NaSnS2 (Fd-3m) | DFT (PBE) | D(E) averaged from about 0.4 eV below to about 0.4 eV above E_F 0.482 states/eV per atom
Ta₃Se₄S₂, freestanding sheet | r2SCAN meta-GGA | workfunction 4.9 eV
MgZnF₄ (I4₁/amd) | SevenNet-0 (machine-learned potential) | V/N 11 Å3/atom
GaSe, freestanding sheet | DFT (PBE) | ionization potential 5.8 eV
zincblende AlP, +2.25% biaxial strain in the (001) plane | DFT (PBE) | V/N 21 Å3/atom
Ga₅P₂AsSb₂ (Cm), -4.5% uniaxial strain along [001], other dimensions held | DFT (PBEsol) | ΔE vs. the undeformed cell 22.11 meV atom⁻¹ | σ (uniaxial, tension positive) -6.622 GPa
LaScTiBiO₆ (Pm), at 4 GPa | DFT (PBEsol) | longest O bond length in the first coordination shell 2.201 Å | volume change -3.414 %
NbWS₄ (Cm), +2% biaxial strain in the (100) plane, other dimensions held | GFN1-xTB (tight binding) | D(E) averaged from about 0.2 eV below to about 0.2 eV above E_F 0.833 states/eV per atom | ΔE vs. the undeformed cell 8.223 meV atom⁻¹ | average in-plane stress (tensile positive) 3.360 GPa
AgBF₄ (Cmcm) | DFT-LDA | V/N 12 Å3/atom; vs expt.: AgBF4 (Pnma): volume = 12.09 Å³/atom (diffraction)
Mn₂FeCo₃Ni₆ (Pmm2), +1.6% biaxial strain in the (001) plane | MEAM (force field) | V/N 11 Å3/atom
TiMoCoAl (Pmmm), +3% biaxial strain in the (010) plane | EAM (force field) (remark: doubtful: it relaxed to a cell whose proportions differ from the given one's by over 8%) | lowest optical phonon frequency at Γ (imaginary shown as negative) 63.84 1/cm
Cs₂IBr (Fm-3m), -1.6% biaxial strain in the (001) plane | DFT (PBEsol) | ΔE vs. the undeformed cell 2.191 meV atom⁻¹ | average in-plane stress (tensile positive) -0.504 GPa